Calculated properties

In experiments on ZnGeP2 (I-42d), the band gap is 2.2 eV (chalcopyrite, 298 K). Within DD-RSH-CAM, chalcopyrite-type ZnGeP₂ is found to have a theoretical largest spacing between adjacent energy levels near the Fermi level of 1.841 eV and a theoretical energy gap between occupied and unoccupied states of 1.841 eV.
Na₂PdS₂ (space group Cmc2₁) was studied in DFT-HSE06, where its theoretical largest spacing between adjacent energy levels near the Fermi level equals 2.038 eV and its theoretical energy gap between occupied and unoccupied states equals 2.038 eV.
Sb2Se2Te (space group R-3m) was studied in HSE06+D3(BJ), where its theoretical largest spacing between adjacent energy levels near the Fermi level equals 0.723 eV and its theoretical energy gap between occupied and unoccupied states equals 0.723 eV.
Measurements on HgS (P3221) find a band gap of 2.0 eV. cinnabar (HgS) (space group P3₂21) was studied in DFT-r2SCAN, where its theoretical largest spacing between adjacent energy levels near the Fermi level equals 1.679 eV and its theoretical energy gap between occupied and unoccupied states equals 1.679 eV.
Within DD-r2SCANH, a Sr dopant on a Mg site in alpha-Mg₂C₃ (substitution level 1/16) is found to have a theoretical largest spacing between adjacent energy levels near the Fermi level of 2.845 eV and a theoretical energy gap between occupied and unoccupied states of 2.845 eV.
Within HSE06+D3(BJ), SbTeCl (space group P3m1) is found to have a theoretical largest spacing between adjacent energy levels near the Fermi level of 1.534 eV and a theoretical energy gap between occupied and unoccupied states of 1.534 eV.
Measurements on CdZn3O4 (alloy, P63mc) find a band gap of 2.46 eV (film, near-band-edge luminescence). CdZn3O4 (space group I-42m) was studied in DFT-HSE06, where its theoretical largest spacing between adjacent energy levels near the Fermi level equals 1.885 eV and its theoretical energy gap between occupied and unoccupied states equals 1.885 eV.
Within HSE06+D3(BJ), Hf₃ZrS₇Se (space group Pm) is found to have a theoretical largest spacing between adjacent energy levels near the Fermi level of 1.585 eV and a theoretical energy gap between occupied and unoccupied states of 1.585 eV.
N substituting for As (next to 2 B) in In2GaBAs4 (space group Pmm2) (1 in 16) was studied in DFT-HSE06, where its theoretical largest spacing between adjacent energy levels near the Fermi level equals 0.610 eV.
Within DFT-HSE06, a neutral O vacancy (3-fold site) in LaCrP2O8 (space group P-3) (36-atom cell) is found to have a theoretical largest spacing between adjacent energy levels near the Fermi level of 4.338 eV, a theoretical energy gap between occupied and unoccupied states of 4.338 eV, a total spin magnetic moment of the cell of 9 μB and a largest atomic spin magnetic moment of 2.922 μB.
A Zr dopant on an In site in AgInSSe (space group I2₁2₁2₁) (substitution level 1/8) was studied in DFT-HSE06, where its theoretical largest spacing between adjacent energy levels near the Fermi level equals 1.400 eV and its theoretical energy gap between occupied and unoccupied states equals 0.000 eV.
A neutral Te monovacancy (site 1 of 5) in Sn₂Ge₅Se₂Te₅ (space group Cm) (42-atom host supercell) was studied in DFT-HSE06, where its theoretical largest spacing between adjacent energy levels near the Fermi level equals 0.799 eV and its theoretical energy gap between occupied and unoccupied states equals 0.799 eV.